formula & space group & theory & remark & result & experiment \\
\hline
YBiO2Cl2 & P21/m & r2SCAN+D4 & without LO-TO splitting & highest-frequency Γ mode without LO–TO splitting 532 cm⁻¹ & - \\
B1 yttrium(III) nitride & - & r2SCAN & - & mass per unit volume 5.82 g/cc; decomposition energy ΔEd (compound minus competing phases) -334 meV per atom; atomization energy per atom 6.41 eV atom⁻¹ & density 5.89 g/cm³ (X-ray density), cohesive energy 1197 kJ/mol (heats of formation) \\
LiPt & P63/mmc & r2SCAN & - & mean atomic volume 13.6 A^3/atom & LiPt (P-6m2): volume 13.62 Å³/atom (diffraction) \\
K3HTe & Pm-3m & HSE06 & - & calculated energy gap 3.91 eV & - \\
Hf2PdH2 & I4/mmm & PBEsol & - & mean atomic volume 12.2 A^3/atom & - \\
Al2UO6 & C2/m & r2SCAN & - & magnetization M 0.00 μB/atom & - \\
Ta2BS2 & P-3m1 & r2SCAN & - & magnetization M 0.00 μB/atom & - \\
LiBeSnF5 & C2/m & r2SCAN+rVV10 & - & mean atomic volume 11.8 A^3/atom & - \\